Computed values

## rhombohedral CoMnO3 (space group R-3), (0001) in-plane biaxial strain of -1.6%
PBEsol results
remark: not the ground state
lattice constant a: 4.772 Å
c: 13.93 Å
density: 5.872 g/cm3
avg. NN distance r_NN: 1.894 Å
min. Mn–1NN distance: 1.877 Å
longest Mn bond length in the first coordination shell: 1.924 Å
lab value: unstrained CoMnO3 (ilmenite, R-3): a = 4.933, c = 13.71 Å (298 K)

## monoclinic Ga2AlSb3 (space group Pm), uniaxially strained by -1% along [001]
r2SCAN results
lattice constant a: 7.543 Å
unit-cell edge length b: 4.362 Å
c: 10.54 Å
density: 5.090 g/cm3
avg. NN distance r_NN: 2.649 Å
min. Sb–1NN distance: 2.641 Å

## orthorhombic TiGeSi (space group F222), uniaxially strained by -1.5% along [001]
PBE results
lattice constant a: 4.957 Å
unit-cell edge length b: 8.481 Å
c: 8.569 Å
density: 5.479 g/cm3
avg. NN distance r_NN: 2.573 Å
min. Si–1NN distance: 2.572 Å

## tetragonal LiAu2P2 (space group I4/mmm)
PBE results
lattice constant a: 4.350 Å
c: 9.779 Å
density: 8.306 g/cm3
avg. NN distance r_NN: 2.541 Å

## cubic K2NaAlF6 (dipotassium sodium hexafluoroaluminate) (space group Fm-3m), (111) in-plane biaxial strain of +2%
PBEsol results
lattice constant a: 8.193 Å
density: 2.927 g/cm3
avg. NN distance r_NN: 2.073 Å
min. Na–1NN distance: 2.272 Å
longest Na bond length in the first coordination shell: 2.272 Å
lattice strain perpendicular to the (111) planes: -1.369 %
lab value: unstrained K2NaAlF6 (Fm-3m): a = 8.116 Å (diffraction); unstrained K2NaAlF6 (elpasolite, Fm-3m): density 2.99 g/cm³ (given as specific gravity)

## Na4Cl3Br (space group I4/mmm)
PBE results
lattice constant a: 5.781 Å
c: 11.53 Å
density: 2.397 g/cm3
avg. NN distance r_NN: 2.851 Å
min. Cl–1NN distance: 2.795 Å
longest Cl bond length in the first coordination shell: 2.892 Å

## GaAl2BN4 (space group P-6m2), at 2 GPa
PBE+D3(BJ) results
lattice constant a: 3.042 Å
c: 11.34 Å
density: 3.482 g/cm3
avg. NN distance r_NN: 1.757 Å
min. Al–1NN distance: 1.757 Å
longest Al bond length in the first coordination shell: 1.757 Å

## orthorhombic ErCr6In6 (space group Cmmm)
PBE results
lattice constant a: 5.828 Å
unit-cell edge length b: 9.207 Å
c: 9.478 Å

## rhombohedral TaMoCSi (space group R3m), (0001) in-plane biaxial strain of -0.8%
r2SCAN results
lattice constant a: 3.081 Å
c: 19.66 Å
density: 9.771 g/cm3
avg. NN distance r_NN: 2.273 Å
min. Mo–1NN distance: 2.101 Å
longest Mo bond length in the first coordination shell: 2.101 Å

## TaW2 (space group Fmmm)
PBEsol results
lattice constant a: 3.185 Å
unit-cell edge length b: 4.533 Å
c: 13.50 Å
density: 18.70 g/cm3
avg. NN distance r_NN: 2.728 Å
min. Ta–1NN distance: 2.770 Å

## monoclinic Li2P3 (space group C2/m), at 1.5 GPa
PBE+D3(BJ) results
lattice constant a: 5.776 Å
unit-cell edge length b: 15.06 Å
c: 4.341 Å
density: 2.047 g/cm3
avg. NN distance r_NN: 2.244 Å
min. Li–1NN distance: 2.305 Å

## B4 magnesium oxide
PBEsol results
lattice constant a: 3.302 Å
c: 5.019 Å
density: 2.824 g/cm3
avg. NN distance r_NN: 1.975 Å
lab value: MgO (magnesia, Fm-3m): density 3.58 g/cm³